DFT results

In2GaAlO6 (space group #187), (0001)-plane biaxial strain: -2.25% by r2SCAN => theoretical lowest direct band-gap energy E_dir 2.676 eV
GeBi4Te7 (space group P-3m1) by HSE06@PBE => theoretical lowest direct band-gap energy E_dir 0.676 eV; vs lab value: band gap 0.22 eV (0 K)
zincblende gallium monophosphide (space group #216) by HSE06 => theoretical lowest direct band-gap energy E_dir 2.531 eV; vs lab value: smallest direct gap 2.9 eV (sphalerite)
In2AlP2Sb (space group #44) by HSE06@PBE => theoretical lowest direct band-gap energy E_dir 0.961 eV
palladium(II) selenite, two-dimensional crystal by TPSS => theoretical lowest direct band-gap energy E_dir 1.516 eV
InGa3O6 (space group #146), ε_biax = +3% in the (0001) plane, all other strains zero by WC => theoretical lowest direct band-gap energy E_dir 1.905 eV; vs lab value: In0.5Ga1.5O3 (alloy, monoclinic beta-Ga2O3 type (dominant), C2/m): band gap 4.55 eV (film)
GeZrO4 (space group #115) by GW (G0W0@PBE) => theoretical lowest direct band-gap energy E_dir 2.044 eV
LiScBi2O7 (space group #5) by PBE => theoretical lowest direct band-gap energy E_dir 0.815 eV
Sc2AlGaP4 (space group #156) by PBEsol => theoretical lowest direct band-gap energy E_dir 1.456 eV
BaTaSbO6 (space group #216) by HSE06@PBE => theoretical lowest direct band-gap energy E_dir 4.562 eV
Sn3SiGe4 (space group #8), ε_biax = +1% in the (001) plane, all other strains zero by PBE0 (remark: doubtful: the k-mesh, or the interpolation on it, may be too coarse) => theoretical lowest direct band-gap energy E_dir 0.479 eV
rubidium fluoride (space group #216) by B3LYP => theoretical lowest direct band-gap energy E_dir 7.025 eV; vs lab value: RbF (Fm-3m): band gap 10.4 eV
dibismuth tritelluride, two-dimensional crystal by PBEsol => theoretical lowest direct band-gap energy E_dir 1.180 eV
GeSiO4 (space group #5), (001)-plane biaxial strain: +0.8% by PBE0@PBE => theoretical lowest direct band-gap energy E_dir 7.072 eV
PbSrHfZrO6 (space group F-43m) by PBE => theoretical lowest direct band-gap energy E_dir 3.057 eV
SnGe5N8 (space group #6), (001)-plane biaxial strain: -1.2% by HSEsol => theoretical lowest direct band-gap energy E_dir 3.089 eV
rutile SnO2 (space group P42/mnm), -1.6% biaxial strain in the (001) plane by HSE06@PBE => theoretical lowest direct band-gap energy E_dir 2.894 eV; vs lab value: unstrained SnO2 (rutile, P42/mnm): band gap 3.6 eV (single crystal)
BaPbSn2S4 (space group #12), ε_biax = +1.5% in the (010) plane, all other strains zero by LDA => theoretical lowest direct band-gap energy E_dir 0.971 eV
HfSnSi2O8 (space group #119) by PBE0@PBE => theoretical lowest direct band-gap energy E_dir 5.153 eV
LuAl3O6 (space group #146), under uniaxial strain of +1.6% in the [1-100] direction by HSEsol => theoretical lowest direct band-gap energy E_dir 6.510 eV
HfZrGe2O8 (space group I-4) by HSE06@PBE => theoretical lowest direct band-gap energy E_dir 5.931 eV
MgGeO2 (space group #12) by HSE06@PBE => theoretical lowest direct band-gap energy E_dir 3.710 eV
paraelectric lithium metaniobate, (0001)-plane biaxial strain: -1.5% by HSE06@PBE => theoretical lowest direct band-gap energy E_dir 4.742 eV; vs lab value: unstrained LiNbO3 (R3c): smallest direct gap 4.0 eV (single crystal, 298 K, direct transition)
2H-SnS2 (space group P-3m1), at 1.5 GPa by HSE06 => theoretical lowest direct band-gap energy E_dir 2.285 eV; vs lab value: SnS2 (CdI2 type, P-3m1) at ambient pressure: smallest direct gap 2.88 eV (single crystal, forbidden direct transitions, optical absorption)
Ga7YP8 (space group P3m1) by HSE06@PBE => theoretical lowest direct band-gap energy E_dir 1.923 eV
InAlPSb (space group P-4m2) by HSE06 => theoretical lowest direct band-gap energy E_dir 0.903 eV
La2GeBr2, two-dimensional crystal, isotropic in-plane strain of +1.6% by TPSS => theoretical lowest direct band-gap energy E_dir 0.562 eV
strontium aluminum tantalate (space group #123) by HSE06@PBE => theoretical lowest direct band-gap energy E_dir 3.550 eV
Ga3AlAs3Sb (space group #8), under uniaxial strain of +0.8% in the [001] direction by LDA => theoretical lowest direct band-gap energy E_dir 0.153 eV
Ba2TiSnO6 (space group #99), (001)-plane biaxial strain: -1% by HSEsol => theoretical lowest direct band-gap energy E_dir 4.421 eV
W3MoSe4Te4 (space group #156) by HSE06 => theoretical lowest direct band-gap energy E_dir 0.916 eV
CdSbGaS4 (space group #82) by mBJ => theoretical lowest direct band-gap energy E_dir 1.804 eV